{"formula": "MgAl2SeS3", "sg": "Cm", "xc": "r2SCAN+D3(BJ)-ATM", "volume per atom [Å3/atom]": 22.3}
{"formula": "MoPt2Cu", "sg": "P4/mmm", "xc": "GGA-PBEsol", "compression modulus [GPa]": 255}
{"formula": "tetragonal BaSn2S3", "sg": "I4/mmm, #139", "xc": "HSE", "volume per atom [Å3/atom]": 27.8, "expt.": "BaSn2S3 (P21/m): volume = 26.70 Å³/atom (diffraction)"}
{"formula": "Ga5AlN2Sb4", "sg": "P3m1", "xc": "PET-OMat-S (machine-learned potential)", "heat of formation [eV/atom]": 0.16}
{"formula": "monoclinic Mg3PBr3", "sg": "Pm, #6", "xc": "r²SCAN", "remark": "doubtful", "hole effective mass mh* harmonically averaged over directions [m_0]": 0.673}
{"formula": "wurtzite magnesium selenide", "xc": "r²SCAN", "volume per atom [Å3/atom]": 26.2}
{"formula": "alpha-AuTi3", "sg": "Pm-3m, #221", "xc": "r²SCAN", "remark": "without LO-TO splitting", "top zone-centre optical mode [cm-1]": 261}
{"formula": "LiHSe", "sg": "Cc", "case": "+0.8% uniaxial strain along [001]", "xc": "r²SCAN", "volume per atom [Å3/atom]": 18.3}
{"formula": "hexagonal HfAgZn", "sg": "P-6m2, #187", "xc": "r²SCAN", "lowest optical-branch frequency at the BZ center (negative for an imaginary mode) [cm-1]": 84.42}
{"formula": "trigonal BaCaCu2Si2", "sg": "P-3m1, #164", "xc": "GGA-PBEsol", "volume per atom [Å3/atom]": 21.7}
{"formula": "monoclinic Cs2Hg2Br2ICl3", "sg": "Pm, #6", "xc": "GGA-PBEsol", "average electron effective mass [m_0]": 0.47}
{"formula": "monoclinic Sb2Te2Se", "sg": "P21/m, #11", "xc": "HSE", "remark": "doubtful: it includes the strain energy of another functional's geometry", "heat of formation [eV/atom]": -0.11}
{"formula": "orthorhombic Al5P2Sb3", "sg": "Imm2, #44", "xc": "GGA-PBEsol", "volume per atom [Å3/atom]": 25.3}
{"formula": "cubic TiNi4Au", "sg": "F-43m, #216", "xc": "HSE", "heat of formation [eV/atom]": -0.20}
{"formula": "orthorhombic Ba4SSe3", "sg": "Pmmm, #47", "xc": "PET-MAD-S 1.6+D3(BJ) (machine-learned potential)", "compression modulus [GPa]": 42}
{"formula": "CdHg3H4Br4", "sg": "P1", "xc": "r²SCAN", "average electron effective mass [m_0]": 0.55}
{"formula": "CaAg", "sg": "Cmcm", "xc": "GGA-PBEsol", "heat of formation [eV/atom]": -0.31, "expt.": "formation enthalpy = -56 kJ/mol, or -0.2902 eV/atom (alpha-TlI type, solution calorimetry)"}
{"formula": "monoclinic AgAu5S2F4", "sg": "C2/m, #12", "xc": "GGA-PBEsol", "density ρ [g/cc]": 10.16, "⟨dNN⟩ [angstrom]": 2.257, "lattice parameter a [angstrom]": 5.908, "cell length b [angstrom]": 12.03, "unit cell dimension c [angstrom]": 5.919, "conventional-cell β [deg]": 106.7}
{"formula": "orthorhombic Ti2Sn", "sg": "Cmmm, #65", "xc": "SevenNet-0 (machine-learned potential)", "heat of formation [eV/atom]": -0.38}
{"formula": "cubic Li6PO5I", "sg": "F-43m, #216", "xc": "GGA-PBEsol", "average electron effective mass [m_0]": 0.50}
{"formula": "cubic In4AsBi3", "sg": "P-43m, #215", "xc": "HSE", "lowest optical-branch frequency at the BZ center (negative for an imaginary mode) [cm-1]": 29.95}
{"formula": "cubic ZrIrAgIn", "sg": "F-43m, #216", "case": "same cell size and shape as ZrIrCuIn", "xc": "r²SCAN", "⟨dNN⟩ [angstrom]": 2.802, "mean bond length between the Ag site and its 8 nearest neighbours [angstrom]": 2.802}
{"formula": "tetragonal ZrPd2Zn3", "sg": "P4mm, #99", "xc": "r²SCAN", "electronic density of states near the Fermi level (within about 0.4 eV) [states/eV per atom]": 0.556, "max. Γ phonon freq. (computed cell) [cm-1]": 205.6}
{"formula": "cubic CaAgRhH6", "sg": "F-43m, #216", "case": "+1.5% strain along the [001] axis, no transverse cell relaxation", "xc": "GGA-PBEsol", "remark": "without LO-TO splitting", "top zone-centre optical mode [cm-1]": 1901}
{"formula": "trigonal TiSiC2", "sg": "P3m1, #156", "case": "9 GPa", "xc": "PET-OMAD-S (machine-learned potential)", "volume per atom [Å3/atom]": 11.1}
{"formula": "cubic Ni7Ag", "sg": "Fm-3m, #225", "xc": "MACE-MPA-0 (machine-learned potential)", "remark": "without LO-TO splitting", "top zone-centre optical mode [cm-1]": 290}
{"formula": "tetragonal Y2Hf2GeSi", "sg": "P4mm, #99", "xc": "PET-OMat-S (machine-learned potential)", "lowest optical-branch frequency at the BZ center (negative for an imaginary mode) [cm-1]": 98.38}
{"formula": "rhombohedral Pb5S2Se2Te", "sg": "R3m, #160", "case": "-2% uniaxial strain parallel to [0001]", "xc": "r²SCAN", "remark": "without LO-TO splitting", "top zone-centre optical mode [cm-1]": 221}
{"formula": "Ba2MgInAl6", "sg": "C222", "xc": "PET-OMat-S (machine-learned potential)", "compression modulus [GPa]": 45}
{"formula": "monoclinic Be2Zn2TeS3", "sg": "Cm, #8", "xc": "GGA-PBEsol", "volume per atom [Å3/atom]": 18.4}
{"formula": "Ba2AlTaO6", "sg": "Fm-3m", "xc": "r²SCAN", "theoretical lowest direct bandgap [eV]": 4.138}
{"formula": "tetragonal LiBeAs", "sg": "P4/nmm, #129", "xc": "GW (G0W0 from PBE)", "theoretical band gap [eV]": 1.65}